Simulation summary

DFT-r2SCAN predicts that YPt2Sn (P6_3/mmc, #194) has a mean atomic volume of 20.2 Å^3/atom.
DFT-r2SCAN gives SnGe2SeTe2 (P-3m1, #164) ((11-20)-plane biaxial strain: +3%) (remark: doubtful) an E_strain of 15.12 meV per atom.
DFT-r2SCAN gives orthorhombic LaTaO4 (under +2.25% shear between [001] and [100]) an E_strain of 2.264 meV per atom and a stress in shear of 2.347 GPa.
DFT-r2SCAN gives TiAl3-type TaPd3 a mean atomic volume of 15.2 Å^3/atom. In the lab, it shows a volume of 15.01 Å³/atom (diffraction).
PBEsol+DMFT gives W4Fe5Ge (P4/mmm, #123) a maximum PM-phase persistent d-shell moment of 1.641 μ_B and a largest instantaneous d-shell magnetic moment of 2.180 μ_B.
SevenNet-l3i5 (machine-learned potential) predicts that UAsSe (I4/mmm, #139) has an isotropic shear modulus μ (Hill approximation) of 44.66 GPa, a Young's modulus (Voigt–Reuss–Hill average) of 113.9 GPa, a single-crystal elastic constant C11 of 135.8 GPa, a single-crystal elastic constant C12 of 62.78 GPa, a single-crystal elastic constant C13 of 53.98 GPa and a single-crystal elastic constant C33 of 148.9 GPa.
DFT-r2SCAN predicts that Li2CuBiS4 (I-42m) has an E_form of -0.67 eV/atom.
DFT-r2SCAN predicts that Si3Bi4 (P-43m, #215) (remark: doubtful: the gap is so narrow that the bands may be inverted) has a me* of 0.26 m0.
AM05 predicts that Ta3Ti3In2 (I4mm, #107) (remark: doubtful: it includes the strain energy of another functional's geometry) has an E_form of -0.13 eV/atom.
HLE16 predicts that RbKSrCr2O8 (R3m, #160) ((0001) plane strained biaxially by +4.5%, remaining dimensions unchanged) (remark: doubtful) has a me* of 5.77 m0.
DD-r2SCANH predicts that PbI2 (Pnma, #62) has a theoretical lowest direct band-gap energy E_dir of 3.508 eV. In experiments on PbI2 (hexagonal, P-3m1), the band gap is 2.32 eV (298 K).
mBJ gives Au4InGaAl2S8 (Amm2, #38) a median optical transition energy of 6.247 eV.
DFT-PBEsol predicts that Hf3Zr2TiAg6 (Cmm2, #35) has a mean atomic volume of 18.6 Å^3/atom.
AM05 predicts that Ir3RuO8 (Immm, #71) (uniaxial strain ε = +3% along [100]) has a theoretical VBM–CBM gap of 0.00 eV.
DFT-PBEsol predicts that CdMg3Se4 (I-42m) has a ρ of 3.906 g/cm3, a mean NN distance of 2.577 Å, an a-axis length of 5.973 Å, a cell parameter along the c axis of 11.95 Å and a ⟨dNN⟩ (Mg site, 4-fold coordination) of 2.569 Å.
DFT-r2SCAN predicts that MoNi2Zn (P4/mmm, #123) has a mean atomic volume of 12.3 Å^3/atom.
PET-MAD-S 1.6 (machine-learned potential) predicts that MgAgCd2Te4 (Ama2, #40) has a mean atomic volume of 33.7 Å^3/atom.
DFT-HSE06 gives β-MoB (uniaxial strain ε = +0.8% along [010]) a theoretical VBM–CBM gap of 0.00 eV. When unstrained MoB (β, Cmcm) is measured, the band gap is 0 eV (metallic, no gap).
DFT-HSE06 gives Cd8SeS3Te4 (Pm) (at 2 GPa) a longest S–X distance (X = first-shell neighbor) of 2.604 Å and a volumetric change of -3.881 %.
GLLB-SC predicts that BaSe (P63/mmc) has a theoretical lowest direct band-gap energy E_dir of 3.871 eV. Experimentally, BaSe (NaCl structure, Fm-3m) has a smallest direct gap of 3.66 eV (2 K, at X).
SevenNet-l3i5 (machine-learned potential) predicts that BaPbRhGe2 (I4mm, #107) has an E_form of -0.44 eV/atom.
SevenNet-l3i5 (machine-learned potential) gives Rb2MgCl2Br2 (I4/mmm, #139) a frequency of the lowest Γ-point optical mode (negative values denote imaginary frequencies) of 42.77 1/cm.
rev-vdW-DF2 predicts that PdPtSe2O6 (P-1, #2) (uniaxial [001] strain of -3%, laterally clamped) has a mh* (harmonic average over directions) of 1.823 m0, an E_strain of 3.890 meV per atom and a σ_uniaxial (tensile > 0) of -2.434 GPa.
DFT-r2SCAN predicts that SrCaP4 (C2, #5) (pressure: 3 GPa) has a longest Ca–X distance (X = first-shell neighbor) of 3.130 Å and a volumetric change of -6.153 %.